[PET-OMat-S (machine-learned potential)] L12 PdAu3 [Pm-3m] (remark: without LO-TO splitting): highest zone-center phonon = 157 cm⁻¹
[r2SCAN] ordered InTe0.25Se0.25S0.5 [Fmm2]: volume = 28.8 Å³ per atom
[PET-OMAD-S (machine-learned potential)] B13Ge2 [R-3m]: elastic constant C44 = 73.13 GPa, Poisson's ratio (Hill average) = 0.237, longitudinal speed of sound in a polycrystal = 8.687 km/s, transverse speed of sound in a polycrystal = 5.097 km/s, elastic Debye temperature = 799.1 K
[HSE06] ordered SnS0.5Te0.25Se0.25 [Pm], at 3 GPa: computed smallest direct gap = 0.914 eV
[PBEsol] InGaZnO4 [R3m], -1.2% equibiaxial strain in (0001): lowest optical phonon at the zone centre (negative if imaginary) = 83.32 cm⁻¹
[PET-OMat-S (machine-learned potential)] GaB3SbN3 [R3m]: lowest optical phonon at the zone centre (negative if imaginary) = 184.3 cm⁻¹
[PBEsol] ordered Sr0.5Ca0.5NbO3 [Imm2]: volume = 12.5 Å³ per atom
[r2SCAN] CoNiTe2 [P-3m1]: volume = 17.7 Å³ per atom
[PBEsol] cubic inverse perovskite Ca3SiO: volume = 20.2 Å³ per atom; vs experiment: Ca3SiO (Pnma): volume = 20.98 Å³/atom (diffraction)
[revTPSS] NbW2Mo3C6 [P3m1]: computed band gap = 0.00 eV
[PBE] LaAlTa2O8 [P2] (remark: doubtful): electron effective mass = 2.84 electron masses
[r2SCAN] HfTi2 [C2/m], +1.2% uniaxial strain parallel to [001]: density of states within about 0.2 eV of the Fermi level = 0.922 states/eV per atom, energy relative to the unstrained cell = 1.075 meV/atom, uniaxial stress, positive in tension = 1.573 GPa
[PET-OMat-S (machine-learned potential)] ordered Sc0.25Ga0.25Al0.5N [P3m1]: formation energy = -1.22 eV per atom
[PBEsol] TaWSe4 [P-6m2] (remark: doubtful: it includes the strain energy of another functional's geometry): formation energy = -0.70 eV per atom
[rSCAN] TaAl [P4/mmm], -1% uniaxial strain parallel to [001]: volume = 16.5 Å³ per atom
[revTPSS] Ge [C2/m], at 1.5 GPa: density of states within about 0.4 eV of the Fermi level = 0.412 states/eV per atom
[PBE+D3(BJ)] GaAlO3 [R3m], -3% uniaxial strain parallel to [1-100]: computed smallest direct gap = 2.009 eV; vs experiment: GaAlO3 (alloy, R-3c): band gap = 6.45 eV (film, XPS energy-loss onset)
[MS2] NbW2MoSe8 [Pmm2], -1.2% uniaxial strain along [001] (remark: doubtful: the average over energy may be far from the value at the Fermi level itself, and can even change the other way): density of states within about 0.4 eV of the Fermi level = 0.260 states/eV per atom
[PBE] GaVCGe [R3m]: lattice constant a = 3.207 Å, lattice constant c = 21.02 Å, density = 5.462 g/cm³, mean distance to the nearest neighbour = 2.109 Å
[GLLB-SC] ordered W0.5Mo0.5SSe [P-6m2]: electron effective mass = 0.61 electron masses
[PBE+D3(BJ)] ScSbSTe2 [R3m], constrained to the InSbSTe2 lattice: computed smallest direct gap = 0.978 eV
[PBEsol] Sc2GaAlO6 [P-6m2]: hole mass (harmonic mean over directions) = 1.128 m_e, shear modulus (Hill average) = 94.74 GPa, Young's modulus (Hill average) = 245.6 GPa, elastic constant C11 = 316.0 GPa, elastic constant C12 = 151.3 GPa
[PBE] Sr2HfPbO6 [Fm-3m], constrained to the Sr2TiPbO6 lattice: electron effective mass = 0.35 electron masses
[EAM (force field)] Pt3CuAl4 [R3]: elastic constant C11 = 142.8 GPa, elastic constant C12 = 146.3 GPa, elastic constant C13 = 115.3 GPa, elastic constant C33 = 157.7 GPa, elastic constant C44 = -2.14 GPa
[r2SCAN] InAl2As3 [I-4m2]: volume = 24.6 Å³ per atom
[PET-OMat-S+D3(BJ) (machine-learned potential)] TiSnS2Se2 [P3m1]: lowest optical phonon at the zone centre (negative if imaginary) = 23.55 cm⁻¹
[revTPSS] CdZnTe2 [R3m]: hole mass (harmonic mean over directions) = 0.194 m_e
[AM05] WReO6 [P4/mmm], +2% uniaxial strain parallel to [001]: volume = 13.8 Å³ per atom
[r2SCAN] rock-salt MgSe: volume = 20.4 Å³ per atom
[PBE] beta-MnO2 [P4_2/mnm] (remark: not the ground state): magnetic moment = 1.00 μB per atom
[GFN1-xTB (tight binding)] Ge5Sn [I-4m2]: volume = 25.5 Å³ per atom
[LDA] ordered GeS0.25Se0.25Te0.5, 2D sheet, isotropic in-plane strain of +2%: ionization energy = 4.57 eV